revPBE run on spinel Fe2MnO4 finished: atomic volume = 11.1 Å³/atom; vs experiment: volume = 10.96 Å³/atom (diffraction)
r²SCANh run on hexagonal close-packed Tm finished: K0 = 48 GPa; vs experiment: bulk modulus = 44.5 GPa (hcp, 300 K, adiabatic)
vdW-DF-cx run on rock-salt AsYb finished: elastic tensor component C33 = 168 GPa, elastic tensor component C44 = 17.7 GPa, elastic tensor component C66 = 17.7 GPa; vs experiment: C44 = 47 GPa (NaCl structure, single crystal, Brillouin scattering)
LAK run on Bi2O2Se [I4/mmm] finished: unit-cell edge length a = 3.954 angstrom, c-axis lattice parameter = 12.610 angstrom; vs experiment: a = 3.88, c = 12.16 Å (tetragonal layered)
MS2 run on cubic NiSc [Pm-3m] finished: atomic volume = 15.5 Å³/atom; vs experiment: volume = 15.94 Å³/atom (diffraction)
PBE0 run on scheelite-type BaO4W finished: ion-clamped dielectric constant = 3.12
vdW-DF-cx run on monoclinic F4MgSr [P2_1] finished: calculated Eg^dir = 6.94 eV
vdW-DF2 run on zircon GdO4V finished: K0 = 117 GPa; vs experiment: bulk modulus = 114.6 GPa (powder, ultrasonic measurements)
r²SCANh run on lillianite Bi2Pb3S6 (remark: it relaxed far from the starting structure) finished: unit-cell edge length a = 4.105 angstrom, unit-cell edge length b = 13.497 angstrom, c-axis lattice parameter = 20.807 angstrom; vs experiment: a = 4.09, b = 13.58, c = 20.51 Å (diffraction, on the paper's own axes)
HSEsol run on hexagonal CuSe finished: unit-cell edge length a = 3.968 angstrom, c-axis lattice parameter = 17.130 angstrom; vs experiment: a = 3.94, c = 17.26 Å (hexagonal)
HSE06 hybrid DFT run on spinel Cr2O4Zn finished: K0 = 200 GPa; vs experiment: bulk modulus = 183.1 GPa (spinel)
revPBE+D3 run on distorted-rutile NbO2 [I4_1/a] finished: ion-clamped dielectric constant = 12.6; vs experiment: electronic permittivity = 7.4 (low-temperature tetragonal, along c, 298 K, IR reflectance oscillator fit)
r2SCAN meta-GGA run on trigonal Bi2O6Sr [P-31m] finished: E_coh = 4.09 eV/atom
MS2 run on Cs2CdSn3Se8 [P212121] finished: unit-cell edge length a = 8.060 angstrom, unit-cell edge length b = 13.171 angstrom, c-axis lattice parameter = 18.722 angstrom; vs experiment: a = 7.934, b = 12.734, c = 18.539 Å (293 K, diffraction, on the paper's own axes)
revTPSS run on Rh2Si [Pnma] finished: net spin moment = 0.00 μ_B/atom
r2SCAN meta-GGA run on HoB2 [P6/mmm] finished: atomic volume = 11.9 Å³/atom; vs experiment: volume = 11.85 Å³/atom (diffraction)